Calculated properties

- MgTiIrIn in F-43m: PET-OMat-S (machine-learned potential) atomic volume 16.9 A^3/atom
- MgSc2Ir in Fm-3m: DFT-r2SCAN atomic volume 18.5 A^3/atom
- Mg2Ga2O5 in R3m: DFT-r2SCAN atomic volume 10.9 A^3/atom
- Cs2Al2P2S in C2/m, +2% biaxial strain in the (001) plane: DFT-r2SCAN atomic volume 28.7 A^3/atom
- SrCa2O3 in P-3m1: DFT-PBEsol atomic volume 14.7 A^3/atom
- KNaMg2Bi2 in P4mm: LAK atomic volume 32.5 A^3/atom
- HfPdSi in C2/m: SOGGA atomic volume 15.7 A^3/atom [lab value: HfPdSi (Pnma): volume 16.05 Å³/atom (diffraction)]
- RuPt2 in C2/m: BEEF-vdW atomic volume 15.2 A^3/atom
- BaSrW2O8 in I-4: DFT (LDA) atomic volume 14.9 A^3/atom
- ruthenium monoboride (RuB) in I41md: DFT-r2SCAN atomic volume 10.1 A^3/atom
- Zn3Mg2STe4 in R3m: DFT-HSE06 atomic volume 28.8 A^3/atom
- Au4Si in I-42m: DFT (LDA) atomic volume 17.2 A^3/atom
- antiperovskite Ni3ZnC, -0.8% biaxial strain in the (001) plane: DFT-r2SCAN atomic volume 10.3 A^3/atom
- IrPt4 in I4/m: PET-OMat-S (machine-learned potential) atomic volume 15.4 A^3/atom
- KMg4As3 in R-3m: r²SCAN+D3(BJ) atomic volume 24.5 A^3/atom
- LiHfPtIn in F-43m: DFT-r2SCAN atomic volume 16.9 A^3/atom
- TaCuAl in P-62m: DFT-r2SCAN atomic volume 14.7 A^3/atom
- anti-CdI2-type tungsten semicarbide: MACE-MPA-0 (machine-learned potential) atomic volume 12.6 A^3/atom
- dicopper tin trisulfide (Cu2SnS3) in Imm2, +1% biaxial strain in the (001) plane: DFT-HSE06 atomic volume 20.5 A^3/atom [lab value: unstrained Cu2SnS3 (Cc): volume 20.11 Å³/atom (diffraction)]
- ZrNb3Ti4Ge4 in Amm2: PET-OMat-S (machine-learned potential) atomic volume 17.0 A^3/atom
- CaCdSi in Cmcm: DFT-r2SCAN atomic volume 23.5 A^3/atom
- WRu2Ga in Fm-3m: DFT-PBEsol atomic volume 14.0 A^3/atom
- Na4Be4AsP3 in I4mm, at 3 GPa: SevenNet-l3i5+D3(BJ) (machine-learned potential) atomic volume 14.7 A^3/atom
- MgZnBe2Se4 in I-4: r²SCAN+D3(BJ)-ATM atomic volume 20.3 A^3/atom